Compound & Space group & System & experiment & Method & Remark & Result \\
\hline
ordered GaTe$_{0.75}$Se$_{0.25}$ & P3m1 & strained +1.5% in shear between [0001] and [11$\bar{2}$0] & - & HSE06+D3 & - & theoretical band gap 1.10 eV \\
TiHf$_{2}$SSe$_{5}$ & Cm & under 3 GPa & - & r2SCAN+D3(BJ) & - & longest Se bond length in the first coordination shell 2.651 Å; volumetric strain -7.052 % \\
NaRbZnS2 & P3m1 & - & - & BEEF-vdW & doubtful & hole conductivity effective mass (directional harmonic mean) 1.605 m₀ \\
ZnSb2Te & R3m & - & - & optB86b-vdW+U & - & V/N 31.2 Å^3/atom \\
Al$_{3}$Ta$_{2}$ & Fdd2 & - & - & PBEsol & - & electron-phonon interaction constant lambda 0.976; conduction-electron mean free path at 300 K 1.837 nm \\
NiSi$_{2}$ & Cmce & - & - & PBEsol & - & electron-phonon interaction constant lambda 0.301; conduction-electron mean free path at 300 K 9.947 nm \\
GaAg$_{8}$ & I4/mmm & - & - & SevenNet-l3i5 (machine-learned potential) & - & ΔH$_{f}$ -0.01 eV per atom \\
Au2CrO2 & P-3m1 & +1% biaxial strain in the (0001) plane & - & r2SCAN & doubtful & density of states within about 0.2 eV of the Fermi energy 0.354 states/eV per atom \\
orthorhombic CaGeO$_{3}$ perovskite & - & under biaxial strain of -1.5% in the (100) plane & - & r2SCAN & - & E(ε) − E(0) 6.025 meV per atom; average in-plane stress (σ$_{xx}$ + σ$_{yy}$)/2 (tensile > 0) -6.349 GPa \\
BeMgGe$_{2}$P$_{4}$ & I$\bar{4}$ & under biaxial strain of +2% in the (110) plane & - & r2SCAN & - & E(ε) − E(0) 8.186 meV per atom; average in-plane stress (σ$_{xx}$ + σ$_{yy}$)/2 (tensile > 0) 3.256 GPa \\
KCuSe & P63/mmc & - & volume = 24.06 Å³/atom (diffraction) & PET-OMat-S (machine-learned potential) & - & V/N 24.7 Å^3/atom \\
AlCuBr$_{4}$ & I$\bar{4}$ & - & - & PET-OMAD-S+D3(BJ) (machine-learned potential) & - & lowest optical phonon frequency at Γ (imaginary shown as negative) 49.47 cm⁻¹; orientation-averaged phonon thermal conductivity at 300 K 0.712 W/(m K); κ$_{lat}$ ⊥ c at 300 K 0.630 W/(m K); lattice contribution to the c-axis thermal conductivity at 300 K 0.876 W/(m K); directionally averaged lattice thermal conductivity at 300 K without isotope scattering 0.713 W/(m K) \\